Ge2Ta, slab cut parallel to the (0001) plane, about 9 Å thick, with W for the outermost Ta | GGA-PBEsol (remark: doubtful: the average over energy may be far from the value at the Fermi level itself, and can even change the other way) | D(E) averaged from about 0.2 eV below to about 0.2 eV above EF: 0.605 states/eV per atom
Au2Pb (Fd-3m), Sb substituting for Pb, 1 in 8 | LDA (VWN) | calculated energy of the lowest unoccupied state relative to the highest occupied state: 0.000 eV
ordered AgBr0.75Cl0.25 (Pm-3m) | LDA (remark: doubtful: it includes the strain energy of another functional's geometry) | mixing energy relative to AgBr and AgCl in the Fm-3m structure: 6.392 meV per atom
sylvite (ClK) | WC | calculated direct band gap: 5.228 eV [observed: band gap 8.5 eV]
CGe2O2 (I-4m2), two-dimensional crystal, 4 layers | PBE+D3(BJ) | EA: 6.09 eV
NbO5Ta (Pmc2_1), point defect Va_Ta^{×}, 28-atom cell, from the pure elements | PET-OMat-S (machine-learned potential) | E_form: 17.60 eV
ordered Si1.5Ge1.5N4 (Pm) | MACE-MPA-0+D3(BJ) (machine-learned potential) | mixing energy relative to Ge3N4 and Si3N4 in the P63/m structure: 9.915 meV per atom
CN5Ti6 (P2/m) | SevenNet-l3i5 (machine-learned potential) | polycrystalline shear modulus in the Voigt-Reuss-Hill approximation: 150.7 GPa | Hill-averaged Young's modulus: 384.3 GPa | Voigt-Reuss-Hill Poisson ratio ν_VRH: 0.275